Calculated properties

With r²SCAN, we obtain for the (011) orthorhombic RbF·H2O surface (Pnma, No. 62) (terminated by H over O, H and Rb, from the bulk band edges) an ionization potential (IP) of 6.2 eV.
Calculations on the (10-12) surface of In2BP3O12 (P63/m) (ending in O (out of InO) over half a plane of O, half a plane of O, half a plane of O, half a plane of O, P, P, In (out of InO) and 2 O, from the bulk band edges) with HSE yield an ionization potential (IP) of 10.5 eV.
Calculations on the (001) tetragonal magnesium orthotitanate surface (terminated by half a plane of Mg over O, from the bulk band edges) with r²SCAN yield an ionization potential (IP) of 6.5 eV.
With HSE, we obtain for the (110) orthorhombic Mg4STe3 surface (Pmn21, No. 31) (terminated by MgS over MgTe, from the bulk band edges) an ionization potential (IP) of 6.2 eV.
Calculations on the (11-1) monoclinic As3Cd2Ge2P surface (C2, No. 5) (terminated by CdAs over Ge, from the bulk band edges) with HSE yield an ionization potential (IP) of 5.2 eV.
With HSE, we obtain for the (100) surface of MgCdTe2 (P-4m2) (ending in CdTe over MgTe, from the bulk band edges) an ionization potential (IP) of 6.2 eV.
Calculations on the (010) surface of SrCaTi2O6 (Pmc21) (ending in 2 O over O, from the bulk band edges) with HSE yield an ionization potential (IP) of 7.0 eV.
Calculations on the (100) orthorhombic AgAsPtS2 surface (Cmc21, No. 36) (terminated by AgAsPtS2 over AgAsPtS2, from the bulk band edges) with r²SCAN yield an ionization potential (IP) of 5.5 eV.
Calculations on the (1-11) triclinic C3H9AsN6O4 surface (P-1, No. 2) (terminated by H over O, from the bulk band edges) with HSE yield an ionization potential (IP) of 7.2 eV.
Calculations on the (100) surface of BaAl4Sb2O12 (I4/m) (ending in 3 O over Al4Sb2O6, from the bulk band edges) with r²SCAN yield an ionization potential (IP) of 8.0 eV.
Calculations on the (010) orthorhombic Ge2SSe surface (Pmc21, No. 26) (terminated by Ge over S, from the bulk band edges) with HSE yield an ionization potential (IP) of 4.9 eV. Measurements on Ge2SSe (alloy, Pnma) find an ionisation energy of 5.6 eV (XPS).
With HSE, we obtain for the (001) surface of KTi2H2F11 (P-1) (ending in F over K, from the bulk band edges) an ionization potential (IP) of 11.1 eV.
Calculations on the (01-12) ilmenite CoMnO3 surface (terminated by O over O and Co, from the bulk band edges) with HSE yield an ionization potential (IP) of 6.5 eV.
Calculations on the (001) surface of Bi3PS3 (P21/m) (ending in Bi over 2 S, from the bulk band edges) with HSE yield an ionization potential (IP) of 5.2 eV.
Calculations on the (010) monoclinic FeO8V3 surface (Cm, No. 8) (terminated by FeO8V3 over FeO8V3, from the bulk band edges) with r2SCAN+U yield an ionization potential (IP) of 5.6 eV.
With HSE, we obtain for the (101) surface of AgZn2AlS4 (I-42m) (ending in half a plane of Ag over S, from the bulk band edges) an ionization potential (IP) of 6.7 eV.
With r²SCAN, we obtain for the (111) triclinic Ba2O10P2U surface (P-1, No. 2) (terminated by 2 O over 4 O, from the bulk band edges) an ionization potential (IP) of 7.2 eV.
Calculations on the (121) orthorhombic GeMg2S4 surface (Pnma, No. 62) (terminated by S over 2 S, from the bulk band edges) with r²SCAN yield an ionization potential (IP) of 6.9 eV.
With r²SCAN, we obtain for the (02-21) rhombohedral B6Ba6O18SrZr surface (R-3, No. 148) (terminated by B over O, from the bulk band edges) an ionization potential (IP) of 5.1 eV.
Calculations on the (110) tetragonal CaMo2O8Sr surface (I-4m2, No. 119) (terminated by 2 O over SrMo, from the bulk band edges) with HSE yield an ionization potential (IP) of 8.6 eV.
With r²SCAN, we obtain for the (100) sillenite-type Bi12O20Ti surface (terminated by 2 O over Bi2O2, from the bulk band edges) an ionization potential (IP) of 5.9 eV.
With HSE, we obtain for the (10-1) monoclinic CaSe2Te2Y2 surface (P2/m, No. 10) (terminated by half a plane of YSe2 over Te, from the bulk band edges) an ionization potential (IP) of 6.1 eV.
With HSE, we obtain for the (101) triclinic C28H28Br2Cd2N4O10 surface (P-1, No. 2) (terminated by half a plane of H over H, O, H, half a plane of H and 2 H, from the bulk band edges) an ionization potential (IP) of 6.3 eV.
Calculations on the (31-42) rhombohedral Cl12CoSc7 surface (R-3, No. 148) (terminated by Sc over CoSc5Cl12, from the bulk band edges) with HSE yield an ionization potential (IP) of 3.7 eV.
Calculations on the (20-1) monoclinic Bi2O2Se3Sr2 surface (C2/m, No. 12) (terminated by Se over Bi, from the bulk band edges) with HSE yield an ionization potential (IP) of 5.1 eV.
Calculations on the (103) tetragonal BaP2Zn2 surface (I4/mmm, No. 139) (terminated by Zn over P, from the bulk band edges) with r²SCAN yield an ionization potential (IP) of 3.8 eV. When BaP2Zn2 (I4/mmm) is measured, the ionisation energy is 4.9 eV (powder, photoelectron yield spectroscopy).
Calculations on the (010) surface of Na3SbO4 (P2/c) (ending in Na over Na and 2 O, from the bulk band edges) with r²SCAN yield an ionization potential (IP) of 5.0 eV.
With HSE, we obtain for the (100) orthorhombic BNa2O5U surface (Cmcm, No. 63) (terminated by Na (out of NaO) over O (out of NaO) and UO3B, from the bulk band edges) an ionization potential (IP) of 2.8 eV.
With r²SCAN, we obtain for the (110) facet of cubic gadolinium titanate (Gd2Ti2O7) (Fd-3m, No. 227) (terminated by half a plane of GdTi over 2 O, from the bulk band edges) an ionization potential (IP) of 6.1 eV.
With HSE, we obtain for the (011) orthorhombic CuGaSTe surface (I212121, No. 24) (terminated by S over Ga, from the bulk band edges) an ionization potential (IP) of 5.7 eV.
Calculations on the (11-1) surface of Ca5Si2N6 (C2/m) (ending in Ca (out of CaN) over N (out of CaN) and Si, from the bulk band edges) with HSE yield an ionization potential (IP) of 3.3 eV.
Calculations on the (101) scheelite-type calcium selenate surface (terminated by Ca over O, from the bulk band edges) with r²SCAN yield an ionization potential (IP) of 6.8 eV.